{"formula": "NaEuZn2", "sg": "P4/mmm, No. 123", "case": "at 1 GPa", "xc": "DFT-PBE", "total magnetic moment per atom [μB per atom]": 0.00}
{"formula": "Mn5B2P", "sg": "I4/mcm", "xc": "DFT-PBE", "formation energy [eV per atom]": -0.47}
{"formula": "ordered GaTe0.25Se0.75", "sg": "P3m1, No. 156", "xc": "SevenNet-l3i5+D3(BJ) (machine-learned potential)", "V/N [Å³ per atom]": 26.2}
{"formula": "3C-SiC", "sg": "F-43m, No. 216", "xc": "r²SCAN+SOC", "V/N [Å³ per atom]": 10.3, "observed": "volume = 10.35 Å³/atom (diffraction)"}
{"formula": "rutile SnO2", "sg": "P42/mnm", "xc": "DFT-PBEsol", "V/N [Å³ per atom]": 12.1, "observed": "volume = 11.91 Å³/atom (diffraction)"}
{"formula": "Rb3PBr6", "sg": "Fm-3m, No. 225", "xc": "B3LYP", "calculated band gap E_g [eV]": 3.74}
{"formula": "Sc2AlN3", "sg": "C2/c, No. 15", "xc": "DFT-PBE", "calculated band gap E_g [eV]": 0.56}
{"formula": "ordered Cu2Sb0.5As0.5", "sg": "P4mm, No. 99", "case": "-1% uniaxial strain along [100]", "xc": "DFT-PBEsol", "average DOS within approximately ±0.2 eV of the Fermi level [states/eV per atom]": 0.316, "strain energy per atom [meV atom⁻¹]": 0.573, "uniaxial stress (tension positive) [GPa]": -1.164}
{"formula": "InAlO3", "sg": "R3, No. 146", "xc": "HSE06@PBE", "calculated direct gap E_g,dir [eV]": 4.370}
{"formula": "In2AlAs3", "sg": "P3m1, No. 156", "case": "on the lattice of In2AlSb3", "xc": "SevenNet-l3i5+D3(BJ) (machine-learned potential)", "B_0 [GPa]": 20}
{"formula": "Ga2AlN3", "sg": "Imm2, No. 44", "xc": "revTPSS", "calculated band gap E_g [eV]": 2.16, "observed": "Ga2AlN3 (alloy, P63mc): band gap = 4.09 eV (film, photoluminescence peak)"}
{"formula": "β-PtAl", "xc": "DFT-PBE", "V/N [Å³ per atom]": 14.7}
{"formula": "YInN2", "sg": "P3m1", "xc": "PET-OMAD-S (machine-learned potential)", "lowest zone-center optical phonon frequency (negative if imaginary) [1/cm]": 100.3}
{"formula": "BaLaAl2Ge2", "sg": "Pmm2, No. 25", "xc": "DFT-PBEsol", "V/N [Å³ per atom]": 25.1}
{"formula": "ordered Ti0.5Zr0.5S2", "sg": "P-3m1, No. 164", "xc": "DFT-PBE", "remark": "doubtful: it includes the strain energy of another functional's geometry", "formation energy [eV per atom]": -1.39}
{"formula": "BaK2S2", "sg": "P-3m1, No. 164", "case": "-0.5% uniaxial strain along [11-20]", "xc": "WC", "calculated direct gap E_g,dir [eV]": 2.967}
{"formula": "BaPt5", "sg": "P6/mmm, No. 191", "case": "+1% biaxial strain in the (11-20) plane, other dimensions held", "xc": "DFT-PBEsol", "average DOS within approximately ±0.2 eV of the Fermi level [states/eV per atom]": 0.641, "strain energy per atom [meV atom⁻¹]": 4.994, "average of the two in-plane principal stresses (tension taken as positive) [GPa]": 4.004}
{"formula": "Li2ZrTeO6", "sg": "R3, No. 146", "xc": "GW (G0W0@PBEsol)", "calculated band gap E_g [eV]": 4.87, "observed": "band gap = 4.06 eV"}
{"formula": "SrMnSbF", "sg": "P4/nmm, No. 129", "case": "+1.5% biaxial strain in the (001) plane, other dimensions held", "xc": "DFT-PBE", "total magnetic moment per atom [μB per atom]": 0.00}
{"formula": "SrPbZr2O6", "sg": "P4/mmm, No. 123", "xc": "optB88-vdW", "remark": "doubtful", "directional harmonic mean hole mass ⟨1/m_h*⟩⁻¹ [mₑ]": 1.590}
{"formula": "Mo2W2Se5Te3", "sg": "P3m1", "xc": "rev-vdW-DF2", "ρ [g/cc]": 8.317, "mean distance to the closest neighbouring atom [Å]": 2.596, "a-axis length [Å]": 3.389, "c-axis length [Å]": 26.84, "mean bond length between the Mo site and its 6 nearest neighbours [Å]": 2.596}
{"formula": "Ni3Bi4", "sg": "C2/m, No. 12", "xc": "DFT-PBE", "average DOS within approximately ±0.2 eV of the Fermi level [states/eV per atom]": 0.494}
{"formula": "hexagonal WN", "sg": "P-6m2, No. 187", "case": "-0.5% biaxial strain in the (11-20) plane", "xc": "DFT-PBEsol", "average DOS within approximately ±0.2 eV of the Fermi level [states/eV per atom]": 0.488, "⟨v_F⟩ [10⁵ m/s]": 7.302, "strain energy per atom [meV atom⁻¹]": 1.350, "average of the two in-plane principal stresses (tension taken as positive) [GPa]": -4.117}
{"formula": "Ba2AlTaO6", "sg": "P4/mmm", "xc": "DFT-r2SCAN", "remark": "doubtful", "directional harmonic mean hole mass ⟨1/m_h*⟩⁻¹ [mₑ]": 1.380}
{"formula": "MgZn5S6", "sg": "Cm, No. 8", "case": "+3% uniaxial strain along [001]", "xc": "DFT-PBE", "longest S–X distance (X = first-shell neighbor) [Å]": 2.471, "mean ε_trans [%]": -0.961}
{"formula": "ordered SbCl1.5Br1.5", "sg": "Pm, No. 6", "xc": "DFT (LDA)", "remark": "doubtful: it includes the strain energy of another functional's geometry", "formation energy [eV per atom]": -0.89}
{"formula": "ordered Hf0.25Ti0.75O2", "sg": "P2, No. 3", "case": "+1% biaxial strain in the (001) plane", "xc": "GFN1-xTB (tight binding)", "remark": "doubtful", "conduction-band effective mass [mₑ]": 4.45}
{"formula": "Ag2Ga", "sg": "P-62m, No. 189", "case": "at 3 GPa", "xc": "DFT-PBEsol", "volume change [%]": -2.549}
{"formula": "ordered Si0.5Ge0.5", "sg": "P63/mmc, No. 194", "xc": "DFT-r2SCAN", "aggregate compressional wave velocity V_P [km s⁻¹]": 5.173, "polycrystalline transverse sound velocity [km s⁻¹]": 2.663, "Debye temperature from elastic constants [K]": 339.6}
{"formula": "La2Ag5Al", "sg": "R-3m", "xc": "DFT-r2SCAN", "remark": "doubtful: it includes the strain energy of another functional's geometry", "formation energy [eV per atom]": -0.22}
{"formula": "SnZnO2", "sg": "R3m", "xc": "DFT-PBEsol", "remark": "without LO-TO splitting", "ω_max(Γ) [1/cm]": 484}
{"formula": "SnGeO2", "sg": "Cm", "xc": "PBE0@PBE", "calculated band gap E_g [eV]": 3.13}